Ba2TcSe4 [I4/mmm]; DFT (PBEsol); density of states N(E) averaged over approximately E_F ± 0.2 eV: 0.641 states/eV per atom
naphthalene [P2_1/c, monoclinic]; rVV10; calculated bandgap energy: 2.93 eV [measured: band gap = 5.0 eV (lower end of the quoted range of measured gaps)]
scandium titanium vanadium oxide Sc2TiVO6 [R3, rhombohedral]; DFT (r2SCAN) (remark: not the ground state); directional harmonic mean hole mass ⟨1/m_h*⟩⁻¹: 3.659 m_e; highest spin magnetic moment among all atomic sites: 2.098 Bohr magnetons
ScOs2 intermetallic [Fd-3m, cubic]; PBEsol+SOC; density of states N(E) averaged over approximately E_F ± 0.2 eV: 0.898 states/eV per atom
ordered Mg0.5Hg0.5Se0.75Te0.25 [R3m, rhombohedral]; PET-OMat-S (machine-learned potential); lowest optical-branch frequency at the BZ center (negative for an imaginary mode): 20.21 cm-1
MnRh5Cu2 [I4/mmm]; DFT (PBEsol) (remark: without LO-TO splitting); highest optical phonon frequency at Γ: 266 cm-1
Ag [Im-3m], +1.2% uniaxial strain along [001]; DFT (r2SCAN); density of states N(E) averaged over approximately E_F ± 0.2 eV: 0.270 states/eV per atom; mean magnitude of the group velocity on the Fermi surface: 14.42 10⁵ m/s; strain energy E_s: -1.268 meV/atom; tension-positive uniaxial stress: -1.140 GPa
strontium bismuth iodide Sr2BiI [R-3m, rhombohedral]; MN12-L; effective mass of electrons: 0.25 m_e